- orthorhombic ErFe5Al7 (space group #44): r²SCAN (remark: 4f moments left out) net spin moment 0.80 Bohr magnetons per atom; vs measured: ErFe5Al7 (alloy, I4/mmm): saturation moment per atom = 0.1 μB (2 K, magnetization)
- tetrataenite (FeNi): r2SCAN, from the Fermi surface mean free-carrier plasma frequency ω_pl 7.41 eV
- tetragonal Sc2IrO6 (space group #136): r²SCAN computed direct band gap 0.40 eV, computed band-gap energy (incl. SOC) 0.26 eV
- orthorhombic HfTi2AlN (space group #63), (011) facet: r²SCAN E_surf 2.17 J m-2
- cubic Nb3Mo (space group #225): r²SCAN modulus of elasticity in shear 28 GPa, elastic modulus 79 GPa
- orthorhombic Y2Ir3Si5 (space group #72): LDA bulk modulus B 185 GPa
- tetragonal NdMn4Si2 (space group #136): r²SCAN (remark: 4f moments left out) maximum magnetic moment on an individual atom 3.59 Bohr magnetons, magnetization 0.00 T, absolute spin polarisation at the Fermi level 0.00 %, magnetic energy difference ΔE = E_other − E_FM (lowest-energy other order) -209 meV per magnetic atom
- MgPt5Si (space group P4/mmm), (001) surface: r²SCAN E_surf 1.82 J m-2
- tetragonal Bi7MnGa16S32 (space group #79): r²SCAN ρ 4.42 g/cm3, decomposition energy ΔE_d (compound minus competing phases) 25 meV atom⁻¹, energy of cohesion 3.56 eV per atom
- TlAgS (space group Pnma): HSE06 valence band complexity factor N_v*K* from HSE06 3.0, m_h* in the lightest direction (HSE06) 0.54 m_0, m_h* in the heaviest direction (HSE06) 1.09 m_0, HSE06 minimum direct VB1–VB2 splitting near the VBM 0.13 eV, assured N_v*K* for holes (HSE06) 2.7, assured HSE06 hole DOS effective mass 1.42 m_0
- CsAg3Te2 (space group C2/m): r2SCAN+rVV10 volume 29.4 Å3/atom
- CrTiNbO6 (space group P42nm): r2SCAN+U ρ 4.97 g/cm3, decomposition energy ΔE_d (compound minus competing phases) 7 meV atom⁻¹
- magnesite (MgCO3) (space group R-3c): HSE06 computed E_g 7.18 eV
- rock-salt MnTe (space group #225): r²SCAN formation energy -0.52 eV per atom; vs measured: MnTe (P63/mmc): formation enthalpy = -26.6 kcal/mol (298 K, calorimetry)
- BaCoTeO6 (space group P312): r2SCAN+U surface V_O formation energy 0.08 eV
- Sc4InN3 (space group P63/mmc): PBEsol formation energy -1.71 eV per atom